First-principles data

Q: What does SOGGA11-X give for tetragonal AgGa3P2Se2 (space group P-4m2)?
A: The computed lowest direct band-gap energy E_dir is 3.483 eV.

Q: What does PBE0-1/3 give for orthorhombic InAl2NP2 (space group Imm2) (under biaxial strain of +3% in the (001) plane)?
A: The computed lowest direct band-gap energy E_dir is 2.948 eV.

Q: What does LDA (VWN) give for rhombohedral Al6WO12 (space group R-3)?
A: The computed lowest direct band-gap energy E_dir is 3.228 eV.

Q: What does r2SCAN meta-GGA give for monoclinic SnGe5S2Te4 (space group Cm) (-2% uniaxial strain parallel to [100]) (remark: doubtful: the cells may differ in a second way, such as a distortion that only some of them made, so their differences needn't come from the stated change)?
A: The computed lowest direct band-gap energy E_dir is 0.344 eV.

Q: What does HSE06 hybrid DFT give for triclinic BaAu2SiTe3Se (space group P1) (-0.8% uniaxial strain parallel to [100])?
A: The computed lowest direct band-gap energy E_dir is 1.367 eV, the strain energy is 0.178 meV atom⁻¹ and the uniaxial stress σ (positive in tension) is -0.210 GPa.

Q: What does HSE06 hybrid DFT give for rhombohedral ordered CdSe0.5Te0.5 (space group R3m) (+1% uniaxial strain parallel to [0001])?
A: The computed lowest direct band-gap energy E_dir is 0.999 eV.

Task: estimate the r2SCAN meta-GGA result for ThOsH6 (space group R-3m) (+3% biaxial strain in the (10-10) plane).
Answer: computed lowest direct band-gap energy E_dir 2.774 eV

Task: estimate the WC result for tetragonal ordered BeMg0.5Hg0.5Se2 (space group I-4) (in the unit cell of Be2CdHgSe4).
Answer: computed lowest direct band-gap energy E_dir 1.607 eV

Q: What does WC give for orthorhombic GaAl2N3 (space group Imm2) (+1.5% uniaxial strain parallel to [001])?
A: The computed lowest direct band-gap energy E_dir is 3.288 eV.
In the lab, GaAl2N3 (alloy, P63mc) shows a band gap of 4.87 eV (film, optical transmittance and reflectance).

Task: estimate the HSE06 hybrid DFT result for rhombohedral ordered PbS0.8Te0.2 (space group R-3m).
Answer: computed lowest direct band-gap energy E_dir 0.902 eV

Task: estimate the SCAN+rVV10 result for rhombohedral ordered Rb0.8K0.2H (space group R-3m) (in the unit cell of Cs4KH5).
Answer: computed lowest direct band-gap energy E_dir 3.333 eV

Task: estimate the DFT (PBEsol) result for hexagonal Al3NP2 (space group P63mc) (under 2.5 GPa pressure) (remark: doubtful: the gap is so narrow that the bands may be crossed or inverted).
Answer: computed lowest direct band-gap energy E_dir 0.055 eV